Q: What does rev-vdW-DF2 give for Hf1 S5 Te1 Zr2 in P1 (P1 configuration, 56% heteroatomic pairs)?
A: The heat of formation is -1.6 eV/atom.

Q: What does r2SCAN+SOC give for Ge3 Ta5 Ti1 in R3 (+1.6% biaxial strain parallel to (0001), zero out-of-plane strain)?
A: The DOS near E$_F$ (about ±0.2 eV) is 0.434 states/eV per atom.

Q: What does DFT-r2SCAN give for ZrRuOsAl in F-43m (remark: without LO-TO splitting)?
A: The highest phonon wavenumber at q = 0 (without LO–TO splitting) is 294 cm-1.

Task: estimate the DFT-r2SCAN result for N1 O2 Pb1 V1 in P4/mmm.
Answer: density ρ 8.725 g/cm³, mean nearest-neighbour (NN) spacing 2.089 Å, lattice parameter a 3.847 Å, unit-cell parameter c 3.912 Å and mean distance d$_{avg}$ of the 6 nearest atoms from the V site 1.934 Å

Task: estimate the DFT-HSE06 result for Be4Zn2Se5Te in P3m1.
Answer: calculated smallest valence-to-conduction band gap at the same k-point 2.859 eV

Task: estimate the DFT (LDA) result for Cs3 P1 S2 Se1 in Cm (Cm configuration, 33% heteroatomic pairs) (remark: doubtful: it includes the strain energy of another functional's geometry).
Answer: energy per atom referenced to the Cm-ordered phase with 67% unlike pairs -0.275 meV atom⁻¹

Task: estimate the DFT-r2SCAN result for Cs3 F6 In1 in Fm$\bar{3}$m.
Answer: volume per atom 23 Å^3/atom

Q: What does DFT-r2SCAN give for Cd2 Hg1 S4 Zn1 in Pm (Pm configuration, 46% heteroatomic pairs)?
A: The energy per atom referenced to the Pm-ordered phase with 62% unlike pairs is -1.433 meV atom⁻¹.

Q: What does PET-OMat-S (machine-learned potential) give for LaPtGa5 in P4/mmm?
A: The bulk modulus B$_0$ is 73 GPa.

Q: What does BEEF-vdW give for Li1 Se2 Yb1 in R$\bar{3}$m (using the LiYbS$_2$ cell parameters)?
A: The elastic constant C$_{13}$ is 52.04 GPa, the elastic constant C$_{33}$ is 124.5 GPa, the elastic constant C$_{44}$ is 44.13 GPa, the Hill-averaged Poisson ratio is 0.266, the v$_L$ (polycrystal) is 4.420 km/s and the shear sound speed (polycrystalline) is 2.496 km/s.

In experiments on unstrained LiNbO3 (R3c), the band gap is 4.0 eV (approximate).
Task: estimate the DFT-HSE06 result for ferroelectric LiNbO$_3$ (shear strain of +4.5% between the [0001] and [11$\bar{2}$0] directions).
Answer: calculated bandgap 5.0 eV

Task: estimate the DFT-PBEsol result for C3 Ge1 Si2 in Cm (remark: doubtful).
Answer: electron effective mass m* 0.40 m_e

Task: estimate the MACE-MPA-0 (machine-learned potential) result for Mg4IrNiIn2 in P-6m2.
Answer: volume per atom 19 Å^3/atom

Task: estimate the DFT-HSE06 result for NaZnCdInS4 in P1 (P1 order with 80% unlike pairs).
Answer: calculated bandgap 2.0 eV

Task: estimate the DFT (LDA) result for W3NbSe8 in P-6m2.
Answer: DOS near E$_F$ (about ±0.4 eV) 0.235 states/eV per atom

Task: estimate the DFT-HSE06 result for FeCo2PtNi4 in Pmmm.
Answer: volume per atom 12 Å^3/atom

Q: What does vdW-DF-C09 give for La2 O6 Pb1 Ti1 in R3?
A: The calculated bandgap is 2.5 eV.

In the lab, unstrained As1 K1 Sn1 (P63mc) shows a volume of 31.21 Å³/atom (diffraction).
Task: estimate the SCAN result for As1 K1 Sn1 in P6$_3$mc ((10$\bar{1}$0) biaxial strain, ε = +1%).
Answer: volume per atom 32 Å^3/atom

Task: estimate the MS2 result for Ge2Ga2S5 in P-3m1.
Answer: DOS near E$_F$ (about ±0.2 eV) 0.092 states/eV per atom

Task: estimate the DFT-PBEsol result for KErS2 in P63/mmc.
Answer: magnetic moment per atom 0.7 μB/atom

Task: estimate the r2SCAN+D3(BJ) result for Mo2 Re1 S8 Sn1 in Pm.
Answer: volume per atom 19 Å^3/atom

Task: estimate the DFT-r2SCAN result for As4 Hg1 Mg1 Pb2 in I$\bar{4}$ ((001) biaxial strain, ε = +1%).
Answer: lattice parameter a 6.256 Å, unit-cell parameter c 12.22 Å, density ρ 6.519 g/cm³, mean nearest-neighbour (NN) spacing 2.660 Å, smallest first-neighbour distance of arsenic 2.631 Å and maximum first-shell bond length around arsenic 2.728 Å

Task: estimate the DFT-r2SCAN result for Fe1 Li4 N2 in Immm (remark: doubtful: this method may have relaxed the cell to another structure than the given one).
Answer: magnetic moment per atom 0.4 μB/atom

Task: estimate the DFT (LDA) result for O6 Sb2 Se1 in Ccce.
Answer: electron effective mass m* 0.58 m_e